Relaxed structures from a DFT study of interstitial Au in WO3 (P21/c)

They can include metastable forms and reference structures, such as a clean host or a free molecule. Learned potentials proposed many of the starting structures, and made any amorphous part.

A periodic cell (AuO48W16, charge +3), relaxed in r2SCAN with forces of up to 0.21 eV/Å left:
65
Lattice="0 -10.3897 0 10.5708 0 0.0118 5.0934 -5.1948 7.7434" pbc="T T T"
O 1.25 -8.834 0.014
O 9.293 -6.785 0.1
O 9.25 -1.63 0.099
O 2.442 -5.4 1.559
O 4.967 -5.01 1.606
W 1.368 -3.959 1.65
O 7.619 -10.634 1.745
O 4.877 -9.958 1.729
W 6.714 -9.091 1.689
O 7.666 -5.385 1.725
W 6.449 -3.991 1.673
O 10.19 -10.171 1.762
W 11.689 -9.179 1.751
O 10.317 -4.944 1.776
O 2.315 -10.566 1.898
O 8.106 -7.982 2.121
W 9.252 -6.43 2.142
O 2.83 -2.749 2.057
O 5.44 -2.317 2.078
W 9.196 -11.861 2.236
W 3.93 -11.691 2.24
O 2.724 -7.983 2.247
O 5.467 -7.536 2.159
O 10.704 -7.539 2.228
O 8.04 -2.833 2.246
O 10.741 -2.388 2.208
W 3.91 -6.63 2.254
O 6.549 -9.374 3.847
O 6.375 -4.251 3.797
O 11.979 -4.199 3.765
O 11.653 -9.405 3.932
O 3.87 -6.173 3.935
O 9.072 -6.197 3.925
O 3.941 -11.421 3.957
O 9.15 -11.415 3.988
O 10.234 -13.289 5.437
O 7.46 -12.756 5.466
W 6.436 -3.832 5.501
W 11.802 -3.797 5.47
O 4.837 -13.288 5.643
O 12.886 -12.755 5.592
W 11.88 -9.111 5.638
W 6.435 -8.996 5.559
O 4.893 -8.057 5.562
O 7.579 -7.556 5.644
O 12.86 -7.619 5.583
O 10.133 -8.103 5.785
W 9.261 -6.553 5.829
O 10.731 -5.506 5.811
W 9.117 -11.631 5.981
O 5.387 -10.637 6.047
O 13.292 -10.231 6.048
O 8.088 -4.803 5.983
W 14.498 -11.694 6.111
W 14.435 -6.407 6.132
O 5.416 -5.475 6.081
O 13.294 -5.016 6.075
O 10.63 -10.685 6.167
O 7.973 -10.245 6.154
O 9.025 -12.568 7.616
Au 9.007 -14.691 7.712
O 11.723 -14.032 7.69
O 6.36 -8.763 7.69
O 11.718 -8.795 7.714
O 9.033 -6.316 7.739

A periodic cell (AuO48W16, charge +1), relaxed in r2SCAN with forces of up to 0.30 eV/Å left:
65
Lattice="0 -10.3897 0 10.5708 0 0.0118 5.0934 -5.1948 7.7434" pbc="T T T"
O 3.953 -6.843 0.024
O 3.93 -1.684 0.046
O 9.221 -6.822 0.064
O 9.235 -1.632 0.082
W 1.257 -4.026 1.65
O 7.693 -10.612 1.732
O 5.012 -10.177 1.67
O 10.262 -10.189 1.72
W 6.598 -9.196 1.695
W 11.676 -9.072 1.728
O 2.413 -5.399 1.661
O 7.662 -5.365 1.73
O 4.987 -4.986 1.667
O 10.29 -4.994 1.694
W 6.423 -3.881 1.674
O 2.375 -10.571 1.764
O 5.445 -2.356 2.149
W 9.227 -11.843 2.224
W 3.796 -11.733 2.215
O 2.753 -7.973 2.217
O 8.056 -7.997 2.221
O 5.46 -7.575 2.184
O 10.701 -7.557 2.188
W 3.938 -6.593 2.239
W 9.08 -6.481 2.21
O 2.768 -2.823 2.218
O 8.061 -2.829 2.212
O 10.765 -2.392 2.195
O 6.457 -9.434 3.833
O 11.749 -9.423 3.846
O 11.779 -4.254 3.819
O 6.435 -4.245 3.818
O 3.871 -11.37 3.925
O 9.169 -11.397 3.936
O 3.884 -6.163 3.935
O 9.123 -6.148 3.93
O 7.551 -12.803 5.527
O 12.863 -12.797 5.539
W 6.401 -8.991 5.535
O 7.557 -7.603 5.535
W 6.433 -3.84 5.517
W 11.735 -3.812 5.518
O 4.867 -13.236 5.583
O 10.196 -13.231 5.56
W 11.787 -9.041 5.555
O 4.861 -8.038 5.569
O 10.171 -8.042 5.585
O 12.858 -7.596 5.553
W 9.102 -11.57 6.027
O 13.222 -10.223 6.044
O 10.642 -5.446 6.042
O 7.929 -5.038 6.029
W 14.429 -11.65 6.096
O 5.34 -10.619 6.074
O 10.617 -10.602 6.067
O 7.939 -10.207 6.057
W 9.17 -6.516 6.071
W 14.395 -6.406 6.113
O 5.344 -5.429 6.074
O 13.238 -5.023 6.068
Au 8.943 -14.342 7.727
O 6.319 -13.961 7.72
O 11.757 -14.002 7.712
O 6.395 -8.782 7.689
O 11.665 -8.756 7.697

A periodic cell (AuO48W16, charge +2, atomic moments summing to 0.9 μB), relaxed in r2SCAN with forces of up to 0.22 eV/Å left:
65
Lattice="0 -10.3897 0 10.5708 0 0.0118 5.0934 -5.1948 7.7434" pbc="T T T"
O 3.994 -6.756 0.009
Au 1.368 -6.252 0.021
O 1.327 -8.445 0.087
O 9.279 -6.706 0.056
O 4.082 -1.576 0.057
O 9.176 -1.588 0.059
O 2.385 -10.586 1.623
O 10.289 -10.132 1.648
W 6.422 -9.076 1.657
O 7.659 -5.391 1.676
O 4.975 -4.931 1.692
W 6.519 -3.992 1.653
O 7.632 -10.585 1.786
O 4.973 -10.149 1.759
W 1.249 -9.202 1.767
O 2.352 -5.497 1.837
W 11.68 -3.851 1.819
O 10.226 -4.917 1.933
O 10.798 -2.301 1.945
O 5.523 -7.494 2.043
O 2.81 -2.847 2.029
W 9.048 -11.686 2.15
O 8.078 -8.043 2.077
W 3.937 -11.814 2.183
W 3.888 -6.543 2.248
O 8.094 -2.815 2.206
O 5.493 -2.352 2.23
O 2.879 -8.024 2.264
O 10.726 -7.517 2.295
W 9.156 -6.612 2.258
O 11.789 -9.381 3.809
O 6.479 -9.259 3.781
O 6.499 -4.241 3.846
O 11.861 -4.104 3.812
O 3.738 -11.446 3.892
O 9.294 -11.42 3.864
O 4.028 -6.2 3.966
O 8.937 -6.25 3.967
O 7.606 -12.784 5.532
W 6.551 -9.177 5.519
W 11.723 -8.916 5.545
O 12.876 -7.545 5.535
W 6.433 -3.768 5.527
O 10.223 -13.251 5.592
O 4.883 -13.233 5.59
O 10.169 -8.011 5.56
W 11.816 -4.03 5.59
O 12.814 -12.773 5.69
O 4.935 -8.071 5.711
O 8.029 -10.227 5.815
O 7.529 -7.609 5.759
O 5.387 -10.714 5.862
O 10.622 -5.445 5.886
W 9.314 -11.727 6.013
O 10.71 -10.599 6.033
O 13.276 -10.127 6.046
O 13.291 -5.02 5.955
W 14.234 -11.645 6.053
W 4.001 -6.534 6.076
W 8.999 -6.421 6.088
O 5.396 -5.398 6.163
O 7.94 -4.967 6.174
O 11.642 -14.099 7.653
O 6.395 -9.208 7.714
O 11.675 -8.744 7.69

A periodic cell (AuO48W16, charge +4, atomic moments summing to 0.8 μB), relaxed in r2SCAN with forces of up to 0.27 eV/Å left:
65
Lattice="0 -10.3897 0 10.5708 0 0.0118 5.0934 -5.1948 7.7434" pbc="T T T"
O 1.242 -8.837 0.033
O 9.309 -6.758 0.103
O 9.238 -1.634 0.095
O 2.445 -5.425 1.559
O 4.952 -4.999 1.635
W 1.384 -3.971 1.649
O 7.611 -10.646 1.749
O 4.869 -9.955 1.734
W 6.72 -9.096 1.683
W 6.421 -3.975 1.686
O 10.184 -10.169 1.756
W 11.673 -9.163 1.774
O 7.66 -5.379 1.754
O 10.321 -4.939 1.805
O 2.314 -10.56 1.913
O 2.834 -2.758 2.043
O 8.103 -7.987 2.095
O 5.451 -7.516 2.083
W 9.234 -6.412 2.138
O 5.443 -2.312 2.083
W 9.203 -1.487 2.129
W 3.914 -11.683 2.249
O 10.696 -7.538 2.237
O 8.056 -2.839 2.23
O 10.748 -2.381 2.181
O 2.723 -7.982 2.278
W 3.896 -6.625 2.28
O 6.53 -9.332 3.83
O 6.406 -4.212 3.828
O 11.981 -4.175 3.772
O 9.149 -11.386 3.944
O 9.054 -6.214 3.93
O 3.931 -11.431 3.964
O 11.643 -9.41 3.953
O 3.901 -6.18 3.966
O 10.227 -13.287 5.461
W 6.43 -3.847 5.541
W 11.808 -3.79 5.48
O 12.886 -12.752 5.614
O 7.477 -12.747 5.575
W 6.426 -8.982 5.551
O 4.876 -8.06 5.581
O 12.854 -7.603 5.583
O 4.847 -13.29 5.651
W 11.893 -9.103 5.653
O 7.567 -7.552 5.659
W 9.119 -11.588 5.793
O 10.131 -8.12 5.799
W 9.273 -6.565 5.814
O 10.737 -5.514 5.796
O 5.405 -10.643 6.028
O 8.09 -4.807 5.997
W 14.508 -11.682 6.114
O 7.995 -10.223 6.104
O 13.307 -10.217 6.053
W 14.435 -6.404 6.113
O 5.427 -5.483 6.086
O 13.311 -5.01 6.069
O 10.635 -10.718 6.159
O 8.998 -12.654 7.634
Au 9.008 -14.718 7.717
O 11.724 -14.068 7.678
O 6.36 -8.798 7.689
O 11.711 -8.814 7.723
O 9.048 -6.322 7.741

A periodic cell (AuO48W16, charge +4, atomic moments summing to 0.9 μB), relaxed in r2SCAN with forces of up to 0.30 eV/Å left:
65
Lattice="0 -10.3897 0 10.5708 0 0.0118 5.0934 -5.1948 7.7434" pbc="T T T"
O 1.095 -3.717 0.017
Au 2.635 -2.579 0.01
O 4.175 -1.444 0.004
O 9.268 -6.838 0.095
O 3.943 -6.696 0.051
O 9.248 -1.524 0.061
O 2.444 -10.614 1.733
O 7.605 -10.551 1.714
W 1.282 -9.236 1.683
W 6.431 -9.003 1.686
O 7.635 -5.493 1.724
O 4.972 -4.918 1.739
W 6.558 -4.042 1.681
O 10.307 -10.171 1.761
O 4.965 -10.089 1.77
O 2.309 -5.338 1.763
O 10.144 -4.954 1.795
O 2.821 -2.766 1.98
O 5.468 -7.502 2.1
W 9.197 -6.699 2.074
W 11.576 -3.972 2.059
W 9.024 -11.666 2.181
O 8.098 -8.092 2.215
O 2.794 -7.974 2.158
O 10.76 -7.553 2.16
W 3.776 -6.466 2.19
O 8.072 -2.813 2.154
O 10.726 -2.361 2.159
O 5.497 -2.34 2.198
W 4.067 -11.672 2.275
O 6.479 -9.33 3.777
O 9.087 -11.376 3.909
O 11.845 -9.368 3.864
O 3.828 -6.16 3.912
O 9.157 -6.203 3.883
O 6.539 -4.197 3.85
O 11.791 -4.167 3.893
O 3.899 -11.428 3.984
W 6.305 -9.079 5.484
O 10.183 -13.195 5.606
O 7.576 -12.776 5.606
O 12.846 -12.664 5.557
W 11.916 -9.086 5.593
O 4.875 -8.021 5.555
O 10.215 -8.001 5.63
O 12.869 -7.549 5.622
W 6.595 -3.897 5.574
W 11.742 -14.054 5.694
O 4.903 -13.251 5.67
W 9.365 -6.39 5.712
O 7.549 -7.593 5.78
O 5.405 -10.661 5.992
O 10.633 -10.58 6.011
O 7.925 -10.135 6.039
O 5.398 -5.445 6.021
O 10.795 -5.405 5.982
O 8.062 -5.023 5.998
W 14.51 -11.749 6.085
W 9.086 -11.515 6.08
O 13.335 -10.202 6.051
W 14.383 -6.321 6.095
O 13.305 -4.872 6.063
O 6.432 -14.061 7.711
O 11.667 -13.907 7.678
O 11.703 -8.846 7.714

A periodic cell (AuO48W16, charge +4, atomic moments summing to 0.9 μB), relaxed in r2SCAN with forces of up to 0.27 eV/Å left:
65
Lattice="0 -10.3897 0 10.5708 0 0.0118 5.0934 -5.1948 7.7434" pbc="T T T"
O 3.924 -6.852 0.037
O 9.197 -6.801 0.071
O 3.982 -1.496 0.106
O 7.591 -10.562 1.609
W 6.652 -9.002 1.576
O 2.282 -5.387 1.583
O 2.326 -10.61 1.69
O 10.234 -10.111 1.673
W 1.265 -9.178 1.682
O 7.663 -5.388 1.688
O 4.983 -4.93 1.668
O 10.227 -4.909 1.689
W 6.637 -3.929 1.672
W 11.67 -3.817 1.698
O 4.883 -9.977 1.786
W 3.801 -6.256 2.114
O 8.074 -2.747 2.148
W 3.906 -1.451 2.134
W 9.139 -11.626 2.169
O 8.073 -7.998 2.175
O 5.454 -7.48 2.169
O 10.77 -7.497 2.208
W 9.272 -6.527 2.219
O 2.776 -2.849 2.181
O 5.45 -2.337 2.182
O 10.723 -2.307 2.181
O 2.873 -8.064 2.398
Au 4.441 -8.964 3.476
O 11.772 -4.251 3.747
O 11.675 -9.402 3.84
O 3.77 -5.983 3.833
O 6.461 -4.162 3.809
O 9.096 -11.304 3.876
O 3.847 -11.238 3.857
O 6.351 -9.463 3.895
O 9.13 -6.163 3.924
O 4.751 -8.034 5.307
O 10.196 -13.221 5.513
O 12.872 -12.796 5.454
O 7.554 -12.748 5.543
W 11.644 -8.951 5.54
O 12.8 -7.567 5.521
W 6.384 -3.756 5.518
W 11.812 -3.839 5.456
O 4.869 -13.152 5.558
O 10.103 -7.984 5.613
O 7.529 -7.559 5.609
W 6.579 -9.059 5.742
O 7.924 -10.183 6.004
W 14.397 -6.418 6.039
O 5.314 -5.389 6.012
O 10.619 -5.349 6.044
O 7.925 -4.974 6.044
O 13.206 -5.006 6.048
W 9.193 -11.763 6.06
W 14.353 -11.554 6.117
O 10.545 -10.587 6.079
O 5.271 -10.523 6.137
O 13.142 -10.218 6.051
W 9.11 -6.318 6.095
O 11.707 -13.852 7.632
O 6.421 -13.919 7.735
O 6.285 -8.654 7.676
O 11.675 -8.745 7.713
O 14.369 -6.827 7.74

A periodic cell (AuO48W16, charge +3), relaxed in r2SCAN with forces of up to 0.16 eV/Å left:
65
Lattice="0 -10.3897 0 10.5708 0 0.0118 5.0934 -5.1948 7.7434" pbc="T T T"
O 1.194 -8.833 0.039
O 3.995 -1.617 0.042
O 9.2 -1.592 0.046
O 9.277 -6.76 0.099
O 4.029 -6.727 0.077
O 7.589 -5.436 1.59
O 10.351 -4.912 1.551
W 6.542 -3.995 1.621
W 1.188 -3.792 1.582
O 2.405 -10.616 1.693
O 4.984 -10.121 1.697
W 1.418 -9.134 1.749
W 6.37 -8.97 1.703
O 7.649 -10.595 1.794
O 2.369 -5.402 1.766
O 4.951 -4.907 1.785
W 9.146 -11.529 1.914
O 10.244 -10.12 1.9
O 10.84 -2.286 1.968
O 2.847 -8.01 2.133
O 5.464 -7.477 2.139
W 9.248 -6.574 2.095
O 8.221 -2.998 2.074
O 2.887 -2.838 2.145
W 3.996 -11.813 2.225
O 8.093 -7.956 2.246
W 3.803 -6.375 2.193
O 5.57 -2.314 2.181
O 10.754 -7.526 2.278
O 9.147 -5.631 3.724
O 9.122 -11.881 3.838
O 6.468 -9.392 3.788
O 11.833 -9.393 3.837
O 11.833 -4.126 3.832
Au 9.125 -3.49 3.811
O 3.876 -11.402 3.936
O 3.841 -6.197 3.95
O 6.479 -4.141 3.877
O 7.612 -7.584 5.433
W 6.595 -9.065 5.506
W 11.673 -8.964 5.537
O 10.139 -7.993 5.457
O 10.04 -13.422 5.595
O 4.804 -13.233 5.623
O 12.811 -12.739 5.642
O 4.91 -8.074 5.612
O 12.83 -7.568 5.598
W 11.93 -3.912 5.58
W 6.346 -3.783 5.604
O 7.486 -12.775 5.763
O 10.631 -10.661 5.941
O 8.026 -10.247 5.875
O 5.365 -10.605 6.025
W 3.935 -6.574 5.973
O 5.338 -5.461 6.043
O 10.656 -5.441 6.021
O 13.3 -5.01 6.011
W 9.171 -11.698 6.093
W 14.391 -11.532 6.089
O 13.232 -10.162 6.077
W 9.115 -6.368 6.101
O 7.916 -5.014 6.082
O 6.557 -8.776 7.6
O 11.679 -13.97 7.71
O 11.566 -8.779 7.654

A periodic cell (AuO48W16, charge +2, atomic moments summing to 0.9 μB), relaxed in r2SCAN with forces of up to 0.15 eV/Å left:
65
Lattice="0 -10.3897 0 10.5708 0 0.0118 5.0934 -5.1948 7.7434" pbc="T T T"
O 3.898 -1.572 0.043
O 9.353 -1.565 0.035
O 4.036 -6.789 0.092
O 9.229 -6.757 0.064
O 7.616 -10.653 1.692
O 2.372 -10.613 1.733
O 4.993 -10.145 1.704
W 1.234 -9.211 1.667
W 6.424 -9.03 1.721
O 2.374 -5.395 1.727
O 10.285 -4.96 1.716
W 1.177 -3.909 1.681
O 10.254 -10.154 1.778
O 7.676 -5.446 1.799
O 4.983 -4.989 1.828
W 6.527 -4.056 1.758
O 2.808 -8.037 2.117
O 10.806 -7.548 2.129
O 8.115 -2.831 2.136
O 5.49 -2.349 2.104
W 3.926 -11.799 2.217
O 8.121 -8.049 2.215
O 5.468 -7.533 2.206
W 9.238 -6.626 2.226
W 3.784 -6.534 2.189
O 2.803 -2.824 2.196
O 10.767 -2.335 2.196
W 9.18 -11.755 2.251
O 6.552 -9.442 3.847
O 11.813 -9.312 3.845
O 11.77 -4.197 3.845
O 6.512 -4.104 3.849
O 3.904 -11.39 3.925
O 3.777 -6.274 3.943
O 9.236 -6.215 3.943
O 9.139 -11.418 3.965
O 12.836 -12.709 5.549
W 6.425 -14.114 5.575
O 4.86 -13.212 5.606
O 7.551 -12.703 5.647
W 6.649 -9.141 5.572
W 11.654 -9.041 5.568
O 4.908 -8.067 5.581
O 10.144 -8.056 5.633
O 7.56 -7.56 5.564
W 11.922 -3.863 5.558
O 10.177 -13.288 5.657
O 12.758 -7.513 5.784
O 10.697 -10.67 6
O 8.05 -10.186 6.047
O 13.276 -10.128 6.033
W 4.044 -6.546 5.963
O 5.449 -5.45 5.958
O 8.001 -4.932 6.004
O 13.357 -4.928 5.95
W 9.25 -11.787 6.094
W 14.403 -11.539 6.098
O 5.389 -10.605 6.066
W 9.066 -6.373 6.074
O 10.704 -5.459 6.156
Au 12.154 -6.494 7.647
O 6.363 -14.05 7.68
O 11.709 -13.928 7.736
O 11.63 -8.928 7.748
O 6.397 -8.772 7.706

A periodic cell (AuO48W16, charge +1), relaxed in r2SCAN with forces of up to 0.20 eV/Å left:
65
Lattice="0 -10.3897 0 10.5708 0 0.0118 5.0934 -5.1948 7.7434" pbc="T T T"
O 1.396 -3.559 0.006
O 3.98 -6.798 0.088
O 9.324 -6.84 0.092
O 4.094 -1.613 0.059
O 9.184 -1.565 0.077
Au 1.453 -1.183 0.06
O 5.072 -10.163 1.69
W 6.574 -9.155 1.68
W 1.267 -9.105 1.7
O 7.773 -5.368 1.714
O 5.082 -4.97 1.689
O 10.372 -4.987 1.708
W 1.299 -3.99 1.74
W 6.589 -3.97 1.685
O 7.741 -10.555 1.767
O 2.492 -10.54 1.769
O 10.327 -10.12 1.761
O 2.48 -5.362 1.76
O 8.133 -7.985 2.244
O 5.549 -7.545 2.172
O 10.825 -7.547 2.236
W 3.991 -6.579 2.239
W 9.241 -6.57 2.24
O 2.858 -2.762 2.244
O 5.552 -2.363 2.223
O 10.78 -2.345 2.176
W 4.02 -11.765 2.268
W 9.224 -11.755 2.271
O 2.852 -7.977 2.253
O 8.12 -2.788 2.271
O 6.501 -9.397 3.844
O 6.54 -4.236 3.848
O 11.789 -4.159 3.845
O 11.851 -9.447 3.873
O 3.979 -6.159 3.946
O 9.237 -6.147 3.942
O 3.994 -11.338 3.967
O 9.231 -11.341 3.978
O 7.644 -12.764 5.529
W 6.483 -8.986 5.548
W 6.606 -3.838 5.548
O 4.972 -13.221 5.622
O 10.218 -13.19 5.628
O 12.921 -12.75 5.571
W 11.891 -9.09 5.582
O 4.95 -8.007 5.637
O 10.28 -8.011 5.603
O 7.658 -7.603 5.561
O 12.929 -7.586 5.551
W 11.768 -3.74 5.566
O 8.03 -5.005 6.019
O 13.287 -4.971 6.018
W 14.556 -11.687 6.123
W 9.161 -11.565 6.127
O 5.42 -10.59 6.12
O 10.682 -10.577 6.127
O 7.991 -10.188 6.085
O 13.31 -10.221 6.071
W 9.299 -6.488 6.071
W 14.387 -6.394 6.097
O 5.393 -5.403 6.108
O 10.719 -5.384 6.073
O 11.776 -13.959 7.711
O 6.486 -13.873 7.739
O 11.776 -8.74 7.729

A periodic cell (AuO48W16, charge +2, atomic moments summing to 0.9 μB), relaxed in r2SCAN with forces of up to 0.19 eV/Å left:
65
Lattice="0 -10.3897 0 10.5708 0 0.0118 5.0934 -5.1948 7.7434" pbc="T T T"
O 3.914 -6.805 0.012
O 9.226 -6.767 0.061
O 9.235 -1.55 0.054
O 3.988 -1.488 0.056
W 6.451 -8.93 1.627
O 2.309 -5.361 1.642
O 2.372 -10.583 1.717
O 7.595 -10.545 1.727
O 10.265 -10.114 1.702
W 1.271 -9.153 1.665
O 7.657 -5.401 1.704
O 4.978 -4.888 1.663
O 10.217 -4.928 1.722
W 6.62 -3.933 1.663
W 11.616 -3.783 1.685
O 4.924 -10.056 1.817
O 5.489 -7.432 1.992
O 8.082 -8.019 2.132
W 3.785 -6.276 2.111
O 2.78 -2.845 2.07
O 5.483 -2.329 2.115
O 10.711 -2.291 2.143
W 3.912 -1.451 2.142
W 9.035 -11.56 2.176
O 2.828 -7.987 2.243
O 10.769 -7.517 2.176
W 9.229 -6.58 2.2
O 8.08 -2.767 2.163
Au 4.179 -8.996 3.682
O 11.732 -9.362 3.841
O 6.457 -4.157 3.81
O 11.78 -4.177 3.767
O 3.83 -11.481 3.89
O 9.108 -11.305 3.908
O 6.471 -9.317 3.868
O 9.11 -6.206 3.915
O 3.848 -6.053 3.85
O 10.161 -13.242 5.545
O 7.531 -12.714 5.534
O 4.762 -8.022 5.508
W 11.808 -3.86 5.496
W 6.417 -3.75 5.521
O 4.85 -13.212 5.607
O 12.824 -12.776 5.562
W 11.676 -8.94 5.553
O 10.107 -8.013 5.619
O 7.516 -7.517 5.64
O 12.805 -7.537 5.551
W 6.594 -9.059 5.656
W 9.208 -11.729 6.035
O 5.31 -10.579 6.022
O 7.962 -10.153 6.024
O 13.198 -10.193 6.004
O 10.644 -5.403 5.98
O 13.241 -4.987 5.998
O 7.962 -4.932 6.015
W 14.375 -11.584 6.088
O 10.601 -10.601 6.062
W 14.45 -6.414 6.08
W 9.102 -6.34 6.061
O 5.362 -5.392 6.053
O 11.638 -13.991 7.64
O 6.416 -13.943 7.704
O 11.72 -8.763 7.691
O 6.252 -8.727 7.66

A periodic cell (AuO48W16, charge +4, atomic moments summing to 0.8 μB), relaxed in r2SCAN with forces of up to 0.27 eV/Å left:
65
Lattice="0 -10.3897 0 10.5708 0 0.0118 5.0934 -5.1948 7.7434" pbc="T T T"
O 9.281 -6.809 0.046
O 9.192 -1.579 0.05
O 1.18 -8.834 0.062
O 4.022 -6.719 0.085
O 4.022 -1.617 0.079
O 10.343 -4.92 1.548
W 1.179 -3.789 1.584
O 2.389 -10.633 1.7
O 4.959 -10.125 1.706
W 6.35 -8.98 1.691
O 7.613 -5.443 1.728
W 6.535 -3.991 1.665
O 7.628 -10.598 1.795
W 1.419 -9.146 1.769
O 2.371 -5.402 1.778
O 4.961 -4.912 1.8
W 9.135 -11.514 1.902
O 10.232 -10.105 1.91
W 9.252 -6.629 1.876
O 10.84 -2.283 1.957
O 2.85 -8.023 2.138
O 5.47 -7.477 2.125
O 8.221 -2.983 2.083
O 2.895 -2.843 2.136
W 3.994 -11.822 2.196
O 8.106 -7.985 2.164
W 3.792 -6.385 2.195
O 5.572 -2.32 2.204
O 10.756 -7.494 2.292
O 9.14 -5.536 3.746
O 9.13 -11.864 3.842
O 6.473 -9.365 3.786
O 11.834 -4.115 3.823
Au 9.131 -3.456 3.815
O 3.862 -11.4 3.931
O 11.827 -9.383 3.851
O 6.485 -4.139 3.904
O 3.844 -6.221 3.954
O 7.619 -7.558 5.432
W 6.614 -9.047 5.502
O 10.127 -8.001 5.492
O 10.04 -13.419 5.601
O 4.798 -13.244 5.621
O 12.806 -12.732 5.635
W 11.662 -8.957 5.552
O 4.918 -8.08 5.632
O 12.82 -7.569 5.622
W 11.935 -3.907 5.572
W 6.349 -3.777 5.629
O 7.485 -12.772 5.777
O 8.034 -10.235 5.87
W 14.402 -11.513 5.95
O 10.643 -10.662 5.961
O 5.375 -10.615 5.994
W 3.941 -6.576 5.969
O 10.645 -5.46 5.97
O 13.298 -5.01 5.999
W 9.177 -11.69 6.103
O 13.254 -10.159 6.068
W 9.105 -6.371 6.132
O 5.339 -5.465 6.052
O 7.92 -5.015 6.127
O 6.558 -8.79 7.601
O 11.654 -14.002 7.693
O 11.604 -8.825 7.691

A periodic cell (AuO48W16, charge +2, atomic moments summing to 0.9 μB), relaxed in r2SCAN with forces of up to 0.20 eV/Å left:
65
Lattice="0 -10.3897 0 10.5708 0 0.0118 5.0934 -5.1948 7.7434" pbc="T T T"
O 3.897 -6.773 0.04
O 9.274 -6.717 0.113
O 4.078 -1.59 0.081
O 9.16 -1.571 0.062
O 2.333 -10.575 1.706
O 7.666 -10.54 1.742
O 10.265 -10.118 1.703
W 6.499 -9.145 1.669
W 11.661 -8.991 1.726
O 2.333 -5.412 1.724
O 7.629 -5.349 1.745
O 4.938 -4.937 1.693
W 1.203 -3.999 1.679
W 6.421 -3.916 1.673
O 4.983 -10.143 1.764
O 10.224 -4.927 1.807
W 3.7 -11.662 2.09
O 8.053 -7.955 2.15
O 5.457 -7.51 2.133
O 2.789 -2.825 2.054
O 10.767 -2.321 2.13
W 9.199 -11.787 2.199
O 2.777 -8.014 2.207
O 10.711 -7.481 2.224
W 3.889 -6.587 2.217
O 8.069 -2.8 2.202
O 5.541 -2.311 2.242
W 9.061 -6.473 2.252
O 11.779 -9.422 3.849
O 6.502 -9.226 3.849
O 11.787 -4.101 3.834
O 3.773 -11.439 3.879
O 9.137 -11.364 3.913
O 3.85 -6.175 3.928
O 6.468 -4.28 3.895
O 9.059 -6.181 3.985
Au 6.113 -11.708 4.051
O 7.476 -12.735 5.513
O 10.098 -13.206 5.567
W 11.873 -9.129 5.576
W 6.39 -8.887 5.601
O 10.163 -8.054 5.612
O 4.822 -8.003 5.614
O 12.805 -7.562 5.578
W 6.553 -4.017 5.628
W 11.634 -3.763 5.554
O 4.814 -13.288 5.737
O 12.781 -12.707 5.668
O 7.518 -7.487 5.703
O 5.394 -10.677 5.875
O 13.296 -10.172 6.038
O 7.942 -10.134 6.023
O 10.654 -5.413 5.992
O 13.213 -4.937 6.045
W 14.411 -11.801 6.121
W 9.067 -11.546 6.08
O 10.627 -10.611 6.063
W 9.255 -6.566 6.066
W 14.3 -6.368 6.095
O 5.331 -5.432 6.099
O 7.997 -4.97 6.105
O 11.61 -13.983 7.69
O 6.377 -13.909 7.737
O 6.284 -8.877 7.677
O 11.638 -8.777 7.7

A periodic cell (AuO48W16, charge +4, atomic moments summing to 0.8 μB), relaxed in r2SCAN with forces of up to 0.24 eV/Å left:
65
Lattice="0 -10.3897 0 10.5708 0 0.0118 5.0934 -5.1948 7.7434" pbc="T T T"
Au 1.361 -6.076 0.036
O 1.343 -4.087 0.014
O 9.242 -1.588 0.034
O 1.353 -8.143 0.112
O 9.205 -6.709 0.077
O 3.999 -1.581 0.051
O 10.295 -10.064 1.607
W 6.418 -9.094 1.647
O 2.359 -10.578 1.66
O 7.62 -10.578 1.708
O 4.956 -10.137 1.713
O 7.617 -5.394 1.692
O 4.933 -4.919 1.679
W 6.492 -3.998 1.661
O 2.276 -5.599 1.763
W 11.81 -9.21 1.998
O 10.194 -4.876 1.963
W 11.655 -3.827 1.954
O 10.815 -2.269 1.951
W 9.027 -11.68 2.095
O 8.057 -8.041 2.142
O 5.521 -7.495 2.073
O 2.807 -2.849 2.089
W 3.935 -11.806 2.194
O 2.895 -8.055 2.159
W 3.918 -6.558 2.204
O 8.086 -2.804 2.161
O 5.492 -2.334 2.158
O 10.711 -7.494 2.291
W 9.127 -6.608 2.274
O 9.288 -11.397 3.802
O 6.444 -9.353 3.774
O 11.782 -9.394 3.831
O 6.461 -4.201 3.782
O 11.887 -4.166 3.83
O 3.84 -11.451 3.915
O 3.954 -6.229 3.926
O 8.953 -6.215 3.982
O 10.236 -13.268 5.531
O 7.612 -12.783 5.48
W 6.601 -9.181 5.495
W 6.449 -3.763 5.474
O 10.172 -8.002 5.582
O 12.875 -7.557 5.555
W 11.841 -4.061 5.646
O 4.886 -13.283 5.673
O 12.823 -12.79 5.662
W 11.709 -8.899 5.671
O 4.936 -8.138 5.705
O 7.521 -7.609 5.693
O 8.066 -10.223 5.785
O 10.613 -5.443 5.95
W 9.341 -11.753 5.967
O 5.494 -10.838 6.015
O 10.74 -10.619 5.996
O 13.312 -10.133 6.012
W 4.049 -6.579 6.045
O 13.295 -5.042 5.978
W 14.217 -11.67 6.074
W 8.979 -6.391 6.094
O 5.424 -5.431 6.083
O 7.91 -4.943 6.192
O 11.647 -14.036 7.649
O 9.124 -11.966 7.706
O 11.679 -8.766 7.669
